Computed values

formula, space group, case, functional, remark, result, experiment
Ni2WCu, "P4/mmm, No. 123", -, r2SCAN, -, formation energy 0.0 eV per atom, -
Ni2CuTi, "I4/mmm, No. 139", -, HSE06, -, theoretical band gap E_g 0.0 eV, -
La2YRu3Si6, "C2/m, No. 12", -, r2SCAN, -, density of states within about 0.4 eV of the Fermi energy 0.567 states/eV per atom; maximum zone-centre vibrational frequency of the computational cell 368.8 1/cm, -
ordered Cs0.5Li2.5Bi, "P3m1, No. 156", -, HSE06, -, minimum optical phonon frequency ω_min at the Γ point (imaginary modes negative) 23.35 1/cm, -
ordered KMg0.5Cd0.5Sb, "P-4m2, No. 115", -, PBEsol, -, formation energy -0.5 eV per atom, -
wurtzite MgSe, P63mc, -, PBE0, -, theoretical band gap E_g 4.3 eV, "MgSe (zincblende, F-43m): band gap = 4.0 eV"
Pd6Au2Mg3Cd, I4mm, -, AM05, doubtful: it includes the strain energy of another functional's geometry, formation energy -0.5 eV per atom, -
Pb6SSe5, "C2/m, No. 12", -, PBEsol, -, bulk modulus K 54 GPa, -
LuRuIn5, "P4/mmm, No. 123", with the lattice vectors of LaRuIn5, HISS+SOC, -, theoretical band gap E_g 0.0 eV, -
MgGa2Se4, "P-42m, No. 111", -, HSE06, -, theoretical band gap E_g 2.2 eV, "MgGa2Se4 (defect chalcopyrite-like, tetragonal, I-4): band gap = 2.96 eV (powder, 300 K, UV-Vis-NIR diffuse reflectance)"
SnAuAgIn, "I-4m2, No. 119", -, MACE-MPA-0 (machine-learned potential), -, formation energy 0.0 eV per atom, -
CdHgS2, P3m1, +1.2% biaxial strain in the (0001) plane, PBEsol, -, strain energy 1.962 meV atom⁻¹; mean in-plane stress σ_∥ (positive = tensile) 1.140 GPa, -
MnGa, Cmcm, -, r2SCAN, -, volume 15 A^3/atom, -
chalcopyrite CdSnP2, I-42d, -, HSE06, -, volume 25 A^3/atom, -
NbWS2Te2, P3m1, -, rVV10, -, volume 23 A^3/atom, -
ordered Cd0.25Hg0.25Zn0.5S, "I-4, No. 82", -, r²SCAN0, -, "theoretical direct gap E_g,dir 2.962 eV", -